DFT results

* Ta3AlC2 MAX phase: r2SCAN+rVV10 net moment 0.0 μB/atom
* CuZnGaSi3S3 (space group No. 12): r2SCAN+rVV10 shear modulus 40 GPa, Young's modulus 103 GPa
* indium monoselenide (space group No. 164): DFT-r2SCAN volume 31 Å³/atom
* Mn2SnO6 (210) (space group No. 136): DFT-r2SCAN (remark: may be polar) surface energy 1.4 J/m2
* PbZrO4 (11-1) (space group No. 13): DFT-r2SCAN surface energy 1.1 J/m2
* Na6O(SO4)2 (space group No. 225): derived from HSE06, and from the study of self-trapping (r2SCAN, with the carrier's self-interaction removed) calculated band gap less the depth of the self-trapped hole's level 2.78 eV
* Mg9Zn2As4Te5 (100) (space group No. 119): r2SCAN+rVV10 surface energy 0.6 J/m2
* alpha-PbO2-type germanium dioxide (space group No. 60): DFT-PBEsol bulk modulus 240 GPa; vs lab value: bulk modulus = 256 GPa (powder, diamond-anvil X-ray diffraction)
* Pt7Ag9Ga2 (space group No. 156): DFT-r2SCAN volume 17 Å³/atom
* Tl2CeO3 (space group C2/m): DFT-r2SCAN density 8.85 g/cm³, cohesive energy 4.82 eV/atom
* VSbO5 (space group No. 19): r2SCAN+U+rVV10 calculated band gap 3.0 eV
* SbAsSeS2 (space group No. 14): DD-r2SCANH with spin-orbit coupling calculated band gap 2.5 eV
* Ag2Al2SeS3 (space group No. 5): DFT-HSE06 volume 22 Å³/atom
* BiMg16ScO19 (space group No. 11): r2SCAN+U energy of formation -3.0 eV/atom
* KLa7Pt2Rh2Te6 (space group No. 164): r2SCAN+D4 surface energy of the lowest termination of the easiest face 0.48 J/m², work function of the lowest termination of the easiest face 1.14 eV
* Cu2Cd5InS8 (space group No. 6): DFT-r2SCAN (remark: the magnetic order is undecided) net moment 0.0 μB/atom